Computed values

Within HSE06@PBE, monoclinic Ge5 Si3 (space group Cm, monoclinic) (+1.5% [100] uniaxial strain) is found to have a computed smallest direct gap of 1.292 eV.
Within DFT (PBEsol), tetragonal Cr1 O6 W1 (space group P4/mmm, tetragonal) is found to have a volume of 12.7 Å³ per atom.
rutile NiF2 (space group P42/mnm) was studied in CHGNet 0.3.0 (machine-learned potential), where its volume equals 11.5 Å³ per atom. When NiF2 (P42/mnm) is measured, the volume is 11.11 Å³/atom (diffraction).
cubic Al3 Ga1 N4 (space group Pm-3m, cubic) (under an applied pressure of 8 GPa) was studied in GW (G0W0 from PBE), where its computed band gap equals 3.62 eV. Experimentally, Al3 Ga1 N4 (alloy, P63mc) has a band gap of 5.2 eV (film, doped, 295 K, photoluminescence).
rhombohedral Ge1 Li2 O6 Te1 (space group R3, rhombohedral) (-1.5% isotropic strain within the (11-20) plane) was studied in DFT (PBE), where its mean in-plane stress, positive in tension equals -5.120 GPa.
hexagonal Cu1 Mo1 (space group P-6m2, hexagonal) (using the MoIr cell parameters) was studied in DFT-LDA, where its density of states within about 0.2 eV of the Fermi level equals 0.859 states/eV per atom and its mean Fermi velocity equals 4.761 10⁵ m/s.
Within PET-OMat-S (machine-learned potential), cubic In1 Na2 Tl1 (space group F-43m, cubic) (remark: without LO-TO splitting) is found to have a highest zone-center phonon frequency of 150 cm⁻¹.
Within DFT (PBE), rhombohedral Co3 Fe2 Ni3 (space group R-3m, rhombohedral) is found to have a volume of 11.3 Å³ per atom.
Within LAK, tetragonal Hf4 N5 Nb1 (space group I4/mmm, tetragonal) (remark: doubtful) is found to have a density of states within about 0.2 eV of the Fermi level of 0.329 states/eV per atom.
Within PBE+D3(BJ), orthorhombic Mo1 S8 Ta1 W2 (space group Pmm2, orthorhombic) (+1.6% [100] uniaxial strain) is found to have a lattice constant a of 3.243 Å, a lattice constant b of 11.96 Å, a lattice constant c of 5.515 Å, a density of 6.993 g/cm³, a mean distance to the nearest neighbour of 2.413 Å and a shortest distance from W to its first shell of neighbours of 2.402 Å.
orthorhombic Mo3 S8 Zr1 (space group Pmm2, orthorhombic) (+1.2% isotropic strain within the (010) plane) was studied in rev-vdW-DF2, where its computed band gap equals 0.00 eV.
Within PET-OMat-S (machine-learned potential), rhombohedral Si1 Sn1 (space group R-3m, rhombohedral) is found to have a volume of 27.6 Å³ per atom.
Within PET-OMAD-S (machine-learned potential), TiTaNbN3 (space group P3m1) (at 20 GPa) is found to have a volume of 9.5 Å³ per atom.
Within rev-vdW-DF2, trigonal Ge2 Sc2 Te5 (space group P-3m1, trigonal) (+2.4% isotropic strain within the (0001) plane) is found to have a lattice constant a of 4.269 Å, a lattice constant c of 16.77 Å, a density of 5.479 g/cm³, a mean distance to the nearest neighbour of 2.940 Å, a shortest distance from Te to its first shell of neighbours of 2.861 Å and a longest distance from Te to its first shell of neighbours of 3.092 Å.
monoclinic Nb1 O10 Ta2 V1 (space group Pm, monoclinic) was studied in DFT (PBEsol), where its mean electron effective mass equals 0.62 electron masses.
hexagonal C5 Nb3 Ta2 (space group P-6m2, hexagonal) (using the Ta2Nb3N5 cell parameters) was studied in DFT (PBEsol), where its mean distance to the nearest neighbour equals 2.216 Å and its mean distance from the C site to its 6 nearest neighbours equals 2.217 Å.
B-V2O5 was studied in mBJ, where its mean electron effective mass equals 1.50 electron masses.
Within DFT (PBEsol), hcp Lu (under an applied pressure of 4 GPa) is found to have a change in volume of -6.698 %.
tetragonal Pb4 S1 Se3 (space group P4/mmm, tetragonal) (uniaxial ε_[001] = -4.5%, ε⊥ = 0) was studied in DFT (PBE), where its uniaxial stress, positive in tension equals -7.270 GPa.
hexagonal Ge1 Mn1 Nb1 (space group P-62m, hexagonal) was studied in DFT (PBE) (remark: doubtful: it includes the strain energy of another functional's geometry), where its formation energy equals -0.28 eV per atom.
orthorhombic Co1 Fe1 Ni1 Pt1 (space group Pmmm, orthorhombic) was studied in optB88-vdW (remark: without LO-TO splitting), where its highest zone-center phonon frequency equals 244 cm⁻¹.
NbWAl10 (space group P312) was studied in MACE-MPA-0 (machine-learned potential), where its shear modulus (Hill average) equals 79.33 GPa, its Young's modulus (Hill average) equals 200.8 GPa, its elastic constant C11 equals 237.8 GPa, its elastic constant C12 equals 92.26 GPa, its elastic constant C13 equals 85.57 GPa and its elastic constant C33 equals 286.5 GPa.
Within DFT (r2SCAN), tetragonal CaTiO3 (space group I4/mcm, tetragonal) (-3% [110] uniaxial strain) is found to have a mean transverse strain of 0.599 %.
Within AM05, Pb3HfTi2O9 (space group P4/mmm) is found to have a computed smallest direct gap of 1.611 eV.